Simulation summary

Formula	Symmetry	Case	Method	Remark	Result	experiment
alpha-quartz SiO2	P3221	(0001) surface, 7.3 Å film	PBE0@PBE	-	VBM depth below vacuum 10.28 eV	SiO2 (amorphous): ionisation energy 9.4 eV
Al4P3As	Amm2	Sn substituting for Al (next to 1 As and 3 P), 1 in 16	DFT (LDA)	-	a 3.884 Å; b 7.841 Å; c-axis length 10.97 Å; average distance from the impurity site to the 4 nearest atoms 2.545 Å; lattice volume change on a per-atom basis 1.130 %	-
In2CO	R3m	-	DFT (LDA)	-	near-Fermi-level density of states (DOS, window half-width ≈ 0.4 eV) 0.192 states/eV per atom	-
diaspore (HAlO2)	#62	(010)-oriented surface, 7.1 Å thick	DFT-PBE	-	VBM depth below vacuum 6.58 eV	-
ordered GaSb0.75P0.25	#215	-	DFT-PBE	-	ΔEf -0.18 eV per atom	-
HfZrO4	P21/c	(010) surface, 9.8 Å film	DFT (r2SCAN)	-	calculated bandgap energy 4.55 eV	-
Sr2PH	#156	calcium substituting for strontium (CaSr) (6-fold site), 1 out of 18	DFT-PBEsol	-	substitutional energy 0.16 eV	-
rock-salt barium monotelluride	#225	-	DFT-PBEsol	-	a 6.948 Å; ρ_calc 5.247 g/cm^3; average nearest-neighbor distance ⟨dNN⟩ 3.474 Å; min. internuclear distance 3.474 Å	a = 6.99 Å (powder, X-ray diffraction), density 5.13 g/cm³ (298 K)
TiWO5(100)	#31	5.7 Å thick	DFT-PBE	-	VBM depth below vacuum 7.10 eV	-
Y3TlZnAs2P2	#35	-	PET-OMat-S (machine-learned potential)	-	ΔEf -0.79 eV per atom	-
ScCu2AlO4	P-3m1	(11-20) surface, 6.0 Å film	SevenNet-0 (machine-learned potential)	-	surface energy 0.84 J m⁻²	-
rock-salt KCl	Fm-3m	Se substituting for Cl, 1 in 16	DFT-PBE	-	calculated largest gap near EF 3.897 eV; calculated electronic gap between occupied and empty levels 0.000 eV	undoped KCl (rock salt, Fm-3m): band gap 8.7 eV (mostly low-temperature values)
BPC2	-	(110)-oriented slab, ~11 Å slab cut parallel to {112} of the tetragonal parent structure, with In occupying the outermost B sites	PBEsol+D3	doubtful: the gap is so narrow that the bands may be crossed or inverted	calculated minimum direct band gap 0.633 eV	-
Ti2PtZn(110)	#99	6.8 Å thick	DFT (LDA)	doubtful: it includes the strain energy of another functional's geometry	surface energy 1.93 J m⁻²	-
BaAgAs	#194	-	DFT (r2SCAN)	-	calculated largest gap near EF 0.330 eV; calculated electronic gap between occupied and empty levels 0.330 eV	-
MgY2S4	#141	titanium substituting for yttrium (TiY), 1 out of 8	DFT-PBEsol	-	substitutional energy 2.29 eV	-